First-principles data

crystal & symmetry & system & lab value & functional & remark & result \\
\hline
rhombohedral Sb & R-3m, no. 166 & sheared by +6.75% between the [0001] and [1-100] axes & unstrained Sb (amorphous): band gap 0.1 eV & WC & - & calculated band-gap energy 0.00 eV \\
tetragonal AlCuCo & I4mm, no. 107 & - & - & revPBE & doubtful & density of states N(E) averaged over approximately E$_{F}$ ± 0.2 eV 0.505 states/eV per atom \\
InBSb2 & R3m & - & - & MACE-MPA-0 (machine-learned potential) & - & elastic stiffness c44 19.13 GPa; VRH Poisson's ratio 0.336; empirical Vickers hardness estimate 2.167 GPa; polycrystalline longitudinal sound velocity 3.150 km s⁻¹; transverse sound velocity v$_{t}$ of the polycrystalline aggregate 1.566 km s⁻¹; Debye temperature from elastic constants 176.2 K \\
hexagonal SbNbSe$_{2}$Te$_{2}$ & P-6m2, no. 187 & - & - & PBE+D3(BJ) & - & formation energy -0.35 eV/atom \\
cubic ordered Mg$_{0.5}$Zn$_{0.5}$Al$_{2}$O$_{4}$ & F-43m, no. 216 & - & - & rigid-ion Morse (force field) & without LO-TO splitting & highest phonon wavenumber at q = 0 (without LO–TO splitting) 951 1/cm \\
YScIn4N6 & Cm & - & - & PBEsol & - & average electron effective mass 0.33 m₀ \\
rock-salt GeC & Fm-3m, no. 225 & - & - & WC & - & volume per atom 10.3 Å³/atom \\
monoclinic ordered TiSi$_{0.5}$Ge$_{1.5}$ & C2, no. 5 & - & - & PBE & - & density of states N(E) averaged over approximately E$_{F}$ ± 0.2 eV 0.369 states/eV per atom \\
WTiO4 & Pmn21 & at 2 GPa & - & r2SCAN & - & longest O–X distance (X = first-shell neighbor) 2.070 Å; ΔV/V -0.783 % \\
cubic Zn$_{2}$AgAu & Fm-3m, no. 225 & +2.4% isotropic strain within the (001) plane & - & SevenNet-l3i5 (machine-learned potential) & without LO-TO splitting & highest phonon wavenumber at q = 0 (without LO–TO splitting) 140 1/cm \\
cubic perovskite TiBaO$_{3}$ & - & uniaxial strain ε = +3% along [001] & unstrained TiBaO3 (Pm-3m): band gap 3.41 eV (thermal gap from high-temperature equilibrium conductivity (above 600 C), conductivity minimum vs PO2) & PBE & - & calculated band-gap energy 1.55 eV \\
ferroelectric TaLiO$_{3}$ & R3c, no. 161 & - & bulk modulus 126.36 GPa (trigonal, 298 K, Hill average of measured adiabatic single-crystal elastic constants) & SevenNet-0 (machine-learned potential) & - & bulk modulus B 114 GPa \\
Rb2NiTe2 & Immm & - & - & PBE & - & formation energy -0.65 eV/atom \\
trigonal Cu$_{3}$MgO$_{4}$ & P3m1, no. 156 & - & - & PBEsol & - & volume per atom 11.3 Å³/atom \\
hexagonal TaN & P6$_{3}$/mmc, no. 194 & - & TaN (phase not stated): formation enthalpy -58.2 kcal/mol, or -1.26 eV/atom (298 K) & LAK & - & formation energy -1.14 eV/atom \\
hexagonal Mn$_{2}$OS & P-6m2, no. 187 & P = 10 GPa & - & PBEsol & - & density of states N(E) averaged over approximately E$_{F}$ ± 0.2 eV 0.621 states/eV per atom; mean Fermi speed 2.842 10⁵ m/s; near-E$_{F}$ spin polarization -49.56 %; maximum local spin moment 2.105 μB \\
Co8 Nb1 Ti2 W1 & Pmm2 & (010) in-plane biaxial strain of +2%, no out-of-plane cell relaxation & - & PBEsol & doubtful & net magnetization 0.27 μB per atom \\
VWS2Se2 & - & sheet & - & WC & doubtful & vacuum work function 4.73 eV \\
monoclinic WGeSiO$_{6}$ & P2, no. 3 & +3% uniaxial deformation along [001], cell otherwise fixed & - & PBE & - & strain-induced change in total energy 4.746 meV per atom; tension-positive uniaxial stress 3.447 GPa \\
tetragonal ordered Ge$_{0.1}$Si$_{0.9}$ & I-4m2, no. 119 & uniaxial strain ε = +1.6% along [100] & - & PBEsol & - & volume per atom 20.5 Å³/atom \\
monoclinic InB$_{3}$Al$_{2}$N$_{6}$ & Cm, no. 8 & - & - & LDA & - & calculated band-gap energy 1.93 eV \\
rhombohedral GaP & R-3m, no. 166 & - & GaP (F-43m): longitudinal speed of sound 6.3 km/s, transverse speed of sound 3.75 km/s; GaP (sphalerite, F-43m): Debye temperature 446 K & PBE & - & polycrystalline longitudinal sound velocity 5.846 km s⁻¹; transverse sound velocity v$_{t}$ of the polycrystalline aggregate 3.544 km s⁻¹; Debye temperature from elastic constants 422.7 K \\
T-La2CuO4 & I4/mmm & +3% biaxial strain in the (001) plane, other dimensions held & - & PBE & - & strain-induced change in total energy 21.34 meV per atom; mean in-plane stress (negative in compression) 7.945 GPa \\
orthorhombic NiCoMn$_{2}$ & Pmmm, no. 47 & -1.5% (001) biaxial strain, out-of-plane dimension fixed & - & PBEsol & doubtful & strain-induced change in total energy 8.242 meV per atom \\
orthorhombic CdSr$_{2}$GeO$_{5}$ & Pmm2, no. 25 & - & - & r2SCAN & - & calculated band-gap energy 0.00 eV \\
tetragonal AlAsO$_{4}$ & I-4, no. 82 & -0.8% isotropic strain within the (001) plane & - & MACE-MPA-0+D3(BJ) (machine-learned potential) & - & strain-induced change in total energy 0.184 meV per atom; mean in-plane stress (negative in compression) -0.218 GPa \\
orthorhombic BiCuSCl$_{2}$ & Cmcm, no. 63 & - & volume 21.81 Å³/atom (diffraction) & LDA & - & volume per atom 20.2 Å³/atom \\
tetragonal Sn$_{3}$SrBa$_{2}$O$_{9}$ & P4/mmm, no. 123 & - & - & PBE & - & volume per atom 14.4 Å³/atom \\
SiGe & Imm2 & - & - & Tersoff (force field) & - & polycrystalline shear modulus in the Voigt-Reuss-Hill approximation 56.11 GPa; polycrystalline Young's modulus (Hill) 138.3 GPa; VRH Poisson's ratio 0.233; empirical Vickers hardness estimate 8.472 GPa; polycrystalline longitudinal sound velocity 6.401 km s⁻¹; transverse sound velocity v$_{t}$ of the polycrystalline aggregate 3.778 km s⁻¹ \\
monoclinic ordered Hf$_{0.25}$Zr$_{0.75}$Se$_{2}$ & C2/m, no. 12 & - & - & r2SCAN & - & average nearest-neighbor distance at the 4-coordinate Se site 2.860 Å \\
tetragonal AgO$_{4}$I & I-42m, no. 121 & - & - & HSE06 & - & calculated min. direct gap 2.333 eV \\
orthorhombic Sn$_{8}$AuNi & C222, no. 21 & - & - & PBEsol & - & density of states N(E) averaged over approximately E$_{F}$ ± 0.2 eV 0.389 states/eV per atom \\